Q: What does PET-OMAD-S (machine-learned potential) give for Al5 Sr2 Zn3 (space group P-4m2, No. 115)?
A: The cell volume per atom is 20.5 A^3/atom.

Task: estimate the r²SCAN+D3(BJ) result for molybdenum(IV) sulfide (space group P-6m2, No. 187).
Answer: cell volume per atom 19.5 A^3/atom
When MoS2 (R3m) is measured, the volume is 17.73 Å³/atom (diffraction).

Task: estimate the PET-OMat-S (machine-learned potential) result for L10 CoPt (space group P4/mmm, No. 123) ((001) biaxial strain, ε = -0.75%).
Answer: cell volume per atom 13.3 A^3/atom
In the lab, unstrained CoPt (P4/mmm) shows a volume of 13.34 Å³/atom (diffraction).

Q: What does PBEsol give for barium magnesium tungstate (space group P4/mmm, No. 123) (P4/mmm atomic arrangement with 67% mixed pairs)?
A: The cell volume per atom is 13.4 A^3/atom.
As measured, Ba2MgWO6 (Fm-3m) has a volume of 13.35 Å³/atom (diffraction).

Task: estimate the PET-OMat-S (machine-learned potential) result for Al4 Cu1 Ru1 (space group C2/m, No. 12) (remark: doubtful: it relaxed to a cell whose proportions differ from the given one's by over 8%).
Answer: cell volume per atom 14.3 A^3/atom

Q: What does PBEsol give for Cu2 Ga2 La1 (space group P4/nmm, No. 129)?
A: The cell volume per atom is 17.8 A^3/atom.

Task: estimate the PBEsol result for Hf2 O8 Ti1 V1 (space group Pmm2, No. 25) (under an applied pressure of 1.5 GPa).
Answer: cell volume per atom 12.2 A^3/atom

Task: estimate the r²SCAN result for Au3AgSn3 (space group Cm) (+1% biaxial strain in the (100) plane).
Answer: cell volume per atom 22.3 A^3/atom